At the r2SCAN+rVV10 level, a (110)-oriented surface of cubic ordered ZnTe0.25Se0.75 [P-43m] (top layer Zn2Se2, then Zn2TeSe, from the bulk band edges) shows a CBM depth below vacuum of 4.14 eV. At the r2SCAN+rVV10 level, a (0001)-oriented surface of γ-InSe (top layer Se, then In, from the bulk band edges) shows a CBM depth below vacuum of 4.70 eV. When InSe (layered, R3m) is measured, the electron affinity is 4.45 eV (few layers). According to hybrid DFT (HSE06), a (101)-oriented surface of tetragonal Ag2AlBS4 [I-4] (top layer S, then B, from the bulk band edges) has a CBM depth below vacuum of 3.50 eV. At the DFT (r2SCAN) level, a (010)-oriented surface of orthorhombic KNbO3 [Amm2] (top layer a half-occupied layer of O, then KNbO, from the bulk band edges) shows a CBM depth below vacuum of 4.32 eV. At the hybrid DFT (HSE06) level, a (111)-oriented surface of monoclinic Y2Ti2O7 [C2/m] (top layer O, then O and Y, from the bulk band edges) shows a CBM depth below vacuum of 1.64 eV. At the hybrid DFT (HSE06) level, a (010)-oriented surface of orthorhombic Bi3AlO6 [Cmc21] (top layer 2 O, then O, from the bulk band edges) shows a CBM depth below vacuum of 3.07 eV. At the hybrid DFT (HSE06) level, a (101)-oriented surface of tetragonal SrCuSeF [P4/nmm] (top layer Sr, then CuF, from the bulk band edges) shows a CBM depth below vacuum of 0.54 eV. According to r2SCAN+rVV10, a (10-12)-oriented surface of trigonal Ba2CaTe3 [P-3m1] (top layer Ba2CaTe3, then Ba2CaTe3, from the bulk band edges) has a CBM depth below vacuum of 2.77 eV. According to hybrid DFT (HSE06), the (100) surface of Ba3Sn2P4 [P21/c] (ending in Ba (out of BaSn) over half a plane of P, half a plane of P, Sn, 2 Ba, Sn (out of BaSn) and P, from the bulk band edges) (remark: The ionisation energy lies outside the usual range, so it may be wrong) has a CBM depth below vacuum of 0.32 eV. At the DFT (r2SCAN) level, the (100) surface of BaSrCu2S2F2 [P4mm] (ending in SrCuSF over BaCuSF, from the bulk band edges) shows a CBM depth below vacuum of 1.62 eV. At the hybrid DFT (HSE06) level, a (101)-oriented surface of orthorhombic TlCdBr3 [Pnma] (top layer Tl, then Br, Tl, Br, Br and Cd, from the bulk band edges) shows a CBM depth below vacuum of 1.75 eV. At the r2SCAN+rVV10 level, the (0001) surface of WMo3Se8 [P-6m2] (ending in Se over W, from the bulk band edges) shows a CBM depth below vacuum of 4.13 eV.